Calculations on InGa3O6 in Cm with MACE-MPA-0+D3(BJ) (machine-learned potential) yield an E_form of -2.0 eV per atom.

Calculations on orthorhombic perovskite BaO3Ti with PBE0 yield a calculated minimum vertical band gap of 4.593 eV. When BaO3Ti (tetragonal, P4mm) is measured, the smallest direct gap is 3.05 eV (single crystal, 298 K, from k^2 extrapolation, optical absorption edge).

Calculations on CGe4Si5 in R3m (under uniaxial strain of +1% in the [0001] direction) with DFT (PBEsol) yield an average volume per atom of 19 Å³ per atom.

Calculations on Co2NiRu in P4/mmm (pressure: 6 GPa) with rSCAN yield a magnetic moment of 1.5 μB/atom.

With DFT (PBE), we obtain for Al5PAs4 in I-4m2 (remark: doubtful) an effective mass of electrons of 0.35 m_0.

Calculations on Bi2GeS2Te2 in R3m (pressure: 1.5 GPa) with rVV10 (remark: doubtful) yield a calculated band gap of 0.2 eV.

With DFT (PBEsol), we obtain for H6Sr2Zn in I4/mmm an average volume per atom of 11 Å³ per atom.

Calculations on a nanosheet of CdCl2 with HSE06@PBE yield a calculated band gap of 5.2 eV.

Calculations on S2Se2SnW in P-6m2 with LDA+SOC yield a D(EF) of 0.289 states/eV per atom.

Calculations on Si2GeSn in P3m1 (+3% biaxial strain in the (0001) plane) with GFN1-xTB (tight binding) yield an average volume per atom of 26 Å³ per atom.

Calculations on Al2AsP in P3m1 (pressure: 2 GPa) with DFT-LDA yield an average volume per atom of 21 Å³ per atom.

With PET-MAD-S 1.6 (machine-learned potential), we obtain for Hg2PBr in R3m (remark: doubtful: it includes the strain energy of another functional's geometry) an E_form of -0.2 eV per atom.

Calculations on GeN8Si5 in R-3m (pressure: 6 GPa) with GFN1-xTB (tight binding) yield an average volume per atom of 9 Å³ per atom.

Calculations on GeO2Zn in P4/nmm with DFT-LDA yield an average volume per atom of 13 Å³ per atom.

Calculations on AgAu3CuIn in P-6m2 (pressure: 2.5 GPa) with r2SCAN meta-GGA yield a density of electronic states g(E) within roughly 0.2 eV on either side of the Fermi level of 0.267 states/eV per atom.

With DFT (PBEsol), we obtain for AlBi2O6Ru in Fm-3m (remark: doubtful) a magnetic moment of 0.1 μB/atom.

With DFT-LDA, we obtain for MnTe2 in Pa-3 a density of electronic states g(E) within roughly 0.4 eV on either side of the Fermi level of 0.943 states/eV per atom, a spin polarization near the Fermi level of -79.61 % and a largest local magnetic moment (spin contribution) of 1.164 μ_B. In the lab, MnTe2 (Pa-3) shows an ordered moment of 4.28 μB (for Mn, at 4 K).

With DFT (PBEsol), we obtain for KLaTiNbO6 in F-43m (+1.6% uniaxial strain along [111], other dimensions held) an average distance from each atom to its closest neighbor of 2.121 Å, a shortest O nearest-neighbour distance of 1.965 Å and a longest O–neighbour distance in the first coordination sphere of 2.005 Å.

With HSE06@PBE, we obtain for orthorhombic SiSe2 in Ibam (-1.5% biaxial strain in the (001) plane) a calculated minimum vertical band gap of 2.819 eV.

With RPBE, we obtain for cubic Cs3AlF6 in Fm-3m (+1% uniaxial strain along [111]) an average volume per atom of 22 Å³ per atom. Measurements on unstrained Cs3AlF6 (Fm-3m) find a volume of 20.26 Å³/atom (diffraction).

With SevenNet-l3i5 (machine-learned potential), we obtain for BaSrCoNiO5 in Pmmm (-4.5% biaxial strain in the (100) plane) an average volume per atom of 13 Å³ per atom.

With rev-vdW-DF2, we obtain for Ge4Se3Te in Pm (-2% biaxial strain in the (001) plane) an energy difference ΔE with respect to the unstrained lattice of 6.445 meV per atom and a mean in-plane stress σ∥ (positive = tensile) of -2.101 GPa.

With DFT (PBEsol), we obtain for Si5C3 in P-43m (+3% biaxial strain in the (001) plane) an average volume per atom of 13 Å³ per atom.

With DFT (PBEsol), we obtain for Pd4Y3 in R-3 an E_form of -0.9 eV per atom. When Pd4Y3 (R-3) is measured, the formation enthalpy is -650 kJ/mol (give or take 0.038, by direct-synthesis calorimetry).